PET-OMAD-S (machine-learned potential) predicts that the (010) surface of HfZr2MoC4 (Cm) (8.1 Å film) has a surface energy of 3.12 J/m².
PBEsol gives WVSi4 (Cmmm) an average volume per atom of 13.1 Å³ per atom.
PBE+D3(BJ) predicts that tungsten disulfide (WS2) (P6_3/mmc) has a calculated direct band gap of 1.834 eV. Experiment gives it a smallest direct gap of 1.98 eV (300 K, A exciton transition energy, exciton binding not added).
HSE06 gives a neutral Cu interstitial in Sr2CaF6 (P-3m1) (36-atom cell) a calculated largest gap near EF of 3.102 eV, a calculated HOMO-LUMO energy gap ΔEHL of 1.563 eV, a net spin magnetization integrated over the cell of 1 Bohr magnetons and a maximum site-projected spin moment of 0.382 Bohr magnetons.
PBE predicts that zinc substituting for gallium (Zn_Ga) in GaBP2 (R3m) (in-plane biaxial strain of +1%, (0001) orientation (pseudocubic {111}), 1-in-7 substitution) has an energy of substitution of 0.55 eV.
r2SCAN gives IrTiO4 (Cmmm) an enthalpy of formation of -2.07 eV atom⁻¹.
PBEsol predicts that phosphorus substituting for oxygen (P_O) (next to 3 Cd and 1 Mg) in ZnCdMgO3 (P3m1) (1 of 18 replaced) has a cell parameter a of 3.358 Å, a c of 16.66 Å, an avg. dopant–NN distance (4 neighbors) of 2.462 Å and a ΔV/V (per-atom volumes) of 2.534 %.
PBEsol predicts that Cu substituting for Fe in Ni3Fe (I4/mmm) (20% Cu) has a cell parameter a of 3.490 Å, a c of 6.958 Å, an avg. dopant–NN distance (12 neighbors) of 2.475 Å and a ΔV/V (per-atom volumes) of 0.035 %.
PBE predicts that BiCuO3 (R-3c) has an enthalpy of formation of -0.70 eV atom⁻¹.
PBEsol predicts that a neutral potassium-on-indium antisite (K_In) in Ga2In2K (I4/mmm) (25-atom host supercell, chemical potentials taken from the elemental phases) has a defect formation energy of 1.18 eV.
PBE predicts that a WTa5C6(010) slab (Cmmm) (13.4 Å thick film) has an electronic density of states near the Fermi level (within about 0.2 eV) of 0.391 states/eV per atom.
PBEsol predicts that a neutral Se-on-C antisite in ZnGeCSe (I212121) (32-atom cell) has a calculated HOMO-LUMO energy gap ΔEHL of 0.000 eV.
optB86b-vdW predicts that a 2D sheet of GeBi2Te4 (R-3m) (2-layer stack) has an ionization energy of 5.00 eV.
PBEsol gives an Al5P3N2(11-20) slab (R3m) (7.2 Å thick film) (remark: doubtful: it includes the strain energy of another functional's geometry) a surface energy of 0.66 J/m².
PBE predicts that a Ni2Pt(100) slab (Immm) (4.0 Å thick film) has a surface energy of 2.05 J/m².
HSE06@PBE gives an InCs6As3(010) slab (P2_1/m) (6.5 Å thick film) an electron affinity of 1.40 eV.
PET-MAD-S 1.6 (machine-learned potential) predicts that a TiSi3C4(11-20) slab (P3m1) (6.3 Å thick film) has a surface energy of 2.42 J/m².
r2SCAN gives a SnSi3(100) slab (Pmma) (slab thickness 4.0 Å, H-passivated) (remark: doubtful: it includes the strain energy of another functional's geometry) a surface energy γ relative to the bulk crystal and gas-phase H2 of 0.150 J/m².
GFN1-xTB (tight binding) gives indium phosphide (InP) (Cmc2_1) an average volume per atom of 26.7 Å³ per atom. In experiments on InP (F-43m), the volume is 25.41 Å³/atom (diffraction).
PBE gives Zn6VTi (P4/mmm) an electronic density of states near the Fermi level (within about 0.4 eV) of 0.625 states/eV per atom.
PET-OMAD-S (machine-learned potential) predicts that RhLaGe3 (I4mm) has an enthalpy of formation of -0.81 eV atom⁻¹.
r2SCAN predicts that FeB-type titanium monosilicide has an electronic density of states near the Fermi level (within about 0.2 eV) of 0.281 states/eV per atom.
PET-MAD-S 1.6 (machine-learned potential) predicts that Ca3NP (Pnma) has an enthalpy of formation of -1.25 eV atom⁻¹.
PBEsol gives a beta-germanium nitride(0001) slab (P6_3/m) (4.6 Å thick film) a ⟨dNN⟩ of 1.786 Å, a film thickness (nucleus to nucleus) of 3.834 Å and a shortest interatomic distance d_min of 1.728 Å.
HSE06@PBE gives Ge substituting for B in CsBe2BO3F2 (R32) (1 in 4) a calculated largest gap near EF of 3.332 eV, a calculated HOMO-LUMO energy gap ΔEHL of 2.239 eV, a net spin magnetization integrated over the cell of 1 Bohr magnetons and a maximum site-projected spin moment of 0.192 Bohr magnetons. Experimentally, undoped CsBe2BO3F2 (R32) has an optical gap of 8.23 eV (UV absorption edge).
MACE-MPA-0 (machine-learned potential) gives Ti2TaC3 (Immm) an enthalpy of formation of -0.86 eV atom⁻¹.
r2SCAN predicts that a TaSiC2(11-20) slab (R3m) (4.8 Å thick film) (remark: doubtful: it includes the strain energy of another functional's geometry) has a surface energy of 2.05 J/m².
PBEsol gives a GaBNSb(11-20) slab (P3m1) (3.4 Å thick film) a surface energy of 0.18 J/m².
PBEsol gives a TiGeSi(001) slab (C2/c) (8.6 Å thick film) a surface energy of 1.93 J/m².
PBEsol predicts that aluminum substituting for germanium (Al_Ge) (site 2 of 3) in Ge3Si2C (P3m1) (Al doping level: 16.7%) has a cell parameter a of 3.657 Å, a c of 9.403 Å, an avg. dopant–NN distance (4 neighbors) of 2.433 Å and a ΔV/V (per-atom volumes) of -0.398 %.
PBE gives a neutral Hf vacancy (site 1 of 2) in GeHf3O8 (C2) (24-atom cell, from the pure elements) (remark: doubtful) a defect formation energy of 15.96 eV.
revTPSS gives an α-quartz silica(0001) slab (9.1 Å thick film) an ionization energy of 8.40 eV. Experiment gives SiO2 (amorphous) an ionisation energy of 9.4 eV.